Simulation summary

With WC, we obtain for TiCoAgAl in #99 (-1.2% biaxial strain in the (001) plane) (remark: doubtful) a mean Fermi velocity of 2.430 10⁵ m/s. With GGA-PBE, we obtain for Cs₂PtC₂ in #164 (-2.25% biaxial strain in the (10-10) plane, other dimensions held) an electron effective mass of 0.29 m_e. Calculations on ZrSiC₂ in #156 with MACE-MPA-0 (machine-learned potential) yield a formation energy of 0.04 eV/atom. With GGA-PBEsol, we obtain for LiMg₇ in #187 (+1% biaxial strain in the (0001) plane) (remark: without LO-TO splitting) a highest zone-center phonon of 286 cm-1. Calculations on AuGaO₂ in #194 with SevenNet-0 (machine-learned potential) yield a formation energy of -1.19 eV/atom. Calculations on Ti2NbVO8 in Cmm2 (+3.6% uniaxial strain along [010], other dimensions held) with GGA-PBE yield a largest spin moment on one atom of 1.289 μB, an energy relative to the unstrained cell of 11.78 meV/atom and a uniaxial stress, positive in tension of 9.313 GPa. As measured, CdS (P63mc) has a formation enthalpy of -34.6 kcal/mol (291 K). Calculations on wurtzite CdS in P63mc with r2SCAN+rVV10 yield a formation energy of -0.81 eV/atom. With GGA-PBEsol, we obtain for RuCoNi in #107 (on the lattice of FeCoNi) (remark: doubtful) a density of states within about 0.2 eV of the Fermi level of 1.400 states/eV per atom and a largest spin moment on one atom of 0.229 μB. In experiments on Pd (Fm-3m), the volume is 14.75 Å³/atom (diffraction). With GGA-PBEsol, we obtain for Pd in Fm-3m a volume of 14.6 Å³/atom. Calculations on L12 Pt3Sn in Pm-3m with CHGNet 0.3.0 (machine-learned potential) yield a shear modulus (Hill average) of 13.39 GPa, a Young's modulus (Hill average) of 39.41 GPa, an elastic constant C11 of 249.1 GPa, an elastic constant C12 of 222.7 GPa, an elastic constant C44 of 13.51 GPa and a Poisson's ratio (Hill average) of 0.472. With GW (G0W0 from PBE), we obtain for ordered InGa₀.₅Al₀.₅S₃ in #146 (at 1 GPa) a calculated smallest direct gap of 1.640 eV. Calculations on pyrargyrite (Ag3SbS3) in R3c (at 0.5 GPa) with GGA-PBE yield a change in volume of -2.192 %. With HSE06@PBE, we obtain for Li4CaSe2I2 in P4/mmm a calculated smallest direct gap of 3.601 eV. Calculations on ordered Ge₀.₅Si₀.₅O₂ in #5 (-3% biaxial strain in the (001) plane) with HSE yield a calculated smallest direct gap of 6.395 eV. Calculations on ordered Ga₀.₄Al₀.₆As₀.₈P₀.₂ in #160 with GFN1-xTB (tight binding) yield a volume of 22.3 Å³/atom. With GGA-PBE, we obtain for ZrTiNbN3 in Imm2 (-2.4% biaxial strain in the (001) plane) a calculated band gap of 0.00 eV. Calculations on Sr₃SnTi₂O₉ in #123 with optB88-vdW (remark: doubtful) yield a hole mass (harmonic mean over directions) of 1.199 m_e. Calculations on CdSnGe₂O₇ in #5 (-1% uniaxial strain along [100]) with GGA-PBEsol yield an electron effective mass of 0.24 m_e. With optB88-vdW, we obtain for ordered GeS₀.₁₂₅Se₀.₈₇₅ in #8 (+2.4% biaxial strain in the (001) plane) an electron effective mass of 0.28 m_e. With GGA-PBE, we obtain for TiTaO₄ in #31 (+1% biaxial strain in the (100) plane) a density of states within about 0.4 eV of the Fermi level of 0.462 states/eV per atom, a spin polarisation near the Fermi level of 37.61 %, a largest spin moment on one atom of 0.417 μB, an energy relative to the unstrained cell of 2.137 meV/atom and a mean in-plane stress, positive in tension of 3.186 GPa. With GGA-PBEsol, we obtain for a sheet of TaVNb2S8 a magnetic moment of 0.11 μB/atom. With GGA-PBE, we obtain for cobalt diantimonide in #205 a volume of 20.5 Å³/atom. Calculations on Sc₂Ge₂S₅ in #164 with GLLB-SC yield an electron effective mass of 0.41 m_e. With r²SCAN, we obtain for Hf₂Zr₃VN₆ in #5 (+3% uniaxial strain along [010]) a lattice constant a of 5.478 Å, a lattice constant b of 9.882 Å, a lattice constant c of 5.453 Å, a density of 9.142 g/cm³, a mean distance to the nearest neighbour of 2.226 Å and a shortest distance from Hf to its first shell of neighbours of 2.208 Å. Calculations on SrSn3O4 in Cm with rev-vdW-DF2 yield a mean distance from the Sr site to its 4 nearest neighbours of 2.454 Å. Calculations on Hf₃Al₅ in #47 with MACE-MPA-0 (machine-learned potential) yield a shear modulus (Hill average) of 73.99 GPa, a Young's modulus (Hill average) of 183.9 GPa, a Poisson's ratio (Hill average) of 0.243, a longitudinal speed of sound in a polycrystal of 5.294 km/s, a transverse speed of sound in a polycrystal of 3.084 km/s and an elastic Debye temperature of 389.4 K. Calculations on Zn2NI in P3m1 with PBE+rVV10L (remark: without LO-TO splitting) yield a highest zone-center phonon of 574 cm-1. With PET-OMat-S (machine-learned potential), we obtain for ordered In₀.₂Ga₀.₈As₀.₅Sb₀.₅ in #8 a formation energy of -0.20 eV/atom. Calculations on a sheet of SrSbSe2H (on the lattice of SrSbSe2F) with GGA-PBE yield a work function of 4.68 eV. Calculations on tetragonal YC2 in I4/mmm (+3% biaxial strain in the (100) plane, other dimensions held) with GGA-PBE yield a density of states within about 0.2 eV of the Fermi level of 0.288 states/eV per atom, a mean Fermi velocity of 8.529 10⁵ m/s and a mean in-plane stress, positive in tension of 8.586 GPa. Calculations on ordered NbSnS₂.₅Se₁.₅ in #8 with rev-vdW-DF2 yield a formation energy of -0.69 eV/atom. Calculations on HfSnO₄ in #115 with GGA-PBE yield a calculated band gap of 1.79 eV.